monoclinic TiVMoTe$_4$ (Cm, monoclinic) was studied in DFT (r2SCAN), where its volume equals 24 Å³/atom.

Within r2SCAN+rVV10, orthorhombic Li$_3$Hg$_3$Sn (Cmmm, orthorhombic) is found to have a volume of 19 Å³/atom.

monoclinic W$_2$O$_3$(PO$_4$)$_2$ (P2$_1$/m, monoclinic) was studied in DFT (r2SCAN), where its volume equals 13 Å³/atom.

trigonal Sr$_3$Ga$_3$Ge$_2$SbO$_{14}$ (P321, trigonal) was studied in hybrid DFT (HSE06), where its volume equals 14 Å³/atom.

orthorhombic PbGeS$_2$ (Pmc2$_1$, orthorhombic) was studied in r2SCAN+rVV10, where its volume equals 23 Å³/atom.

Within r2SCAN+rVV10, tetragonal La$_3$CrN$_5$ (I4/mcm, tetragonal) is found to have a volume of 15 Å³/atom.

YFe3Al2 (Cmmm) was studied in DFT (r2SCAN), where its volume equals 16 Å³/atom.

tetragonal Ag$_{16}$CdGa$_8$Al$_7$Te$_{32}$ (I$\bar{4}$, tetragonal) was studied in r2SCAN+rVV10, where its volume equals 30 Å³/atom.

Hf4TlN2 (Cmcm, no. 63) was studied in DFT (r2SCAN), where its volume equals 16 Å³/atom.

monoclinic Cu$_2$HgSiTe$_3$S (Cm, monoclinic) was studied in r2SCAN+rVV10, where its volume equals 25 Å³/atom.

Within r2SCAN+rVV10, orthorhombic SrAu$_2$SiSe$_4$ (I222, orthorhombic) is found to have a volume of 26 Å³/atom.

Mg2VN3 (Cc) was studied in DFT (r2SCAN), where its volume equals 10 Å³/atom.

Within r2SCAN+rVV10, Cd$_3$Al$_2$Ge$_3$O$_{12}$ garnet is found to have a volume of 11 Å³/atom.

Within DFT (r2SCAN), ScFeGe (P-62m) is found to have a volume of 16 Å³/atom.

Within DFT (r2SCAN), Zr18Al18C30Cl (P31m) (no spin) is found to have a volume of 13 Å³/atom.

Within DFT (r2SCAN), orthorhombic La$_3$CO$_2$ (Immm, orthorhombic) is found to have a volume of 18 Å³/atom.

Ba2Sc2O5 (Ima2) was studied in DFT (r2SCAN), where its volume equals 16 Å³/atom.

Within DFT (r2SCAN), α-Ca$_3$N$_2$ (spin-paired calculation) is found to have a volume of 18 Å³/atom.

Within DFT (r2SCAN), SrIrIn2 (Cmcm) is found to have a volume of 24 Å³/atom.

monoclinic Sc$_8$MgC$_5$ (C2/m, monoclinic) was studied in DFT (r2SCAN), where its volume equals 17 Å³/atom.

Within DFT (r2SCAN), GdMo5O8 (P21/c) is found to have a volume of 11 Å³/atom.

Within DFT (r2SCAN), hexagonal LiAgGa (P6$_3$/mmc, hexagonal) is found to have a volume of 16 Å³/atom.

skutterudite CoSb$_3$ was studied in DFT (r2SCAN), where its volume equals 23 Å³/atom. Experiment gives it a volume of 23.69 Å³/atom (diffraction).

Mg3WN4 (Pmn21) was studied in r2SCANh, where its volume equals 13 Å³/atom.

Within r2SCAN0, triclinic RhHf$_7$(P$_2$O$_7$)$_8$ (P1, triclinic) is found to have a volume of 14 Å³/atom.

Fe4Al3 (R-3m) was studied in DFT (r2SCAN), where its volume equals 13 Å³/atom.

hexagonal HfVB$_4$ (P6/mmm, hexagonal) was studied in DFT (PBEsol), where its volume equals 9 Å³/atom.

Within DFT (PBEsol), tetragonal LaCo$_2$As$_2$ (I4/mmm, tetragonal) is found to have a volume of 17 Å³/atom. In experiments on it, the volume is 17.21 Å³/atom (298 K, diffraction).

trigonal MnFe$_4$Ga (P3m1, trigonal) was studied in DFT (r2SCAN), where its volume equals 12 Å³/atom.

La8Ir24Al15Sn (Cmm2) was studied in DFT (r2SCAN), where its volume equals 18 Å³/atom.

ThNiSi (I41md) was studied in DFT (r2SCAN), where its volume equals 19 Å³/atom.

Within DFT (r2SCAN), hexagonal Tb$_2$MnIr$_3$ (P6$_3$/mmc, hexagonal) is found to have a volume of 18 Å³/atom.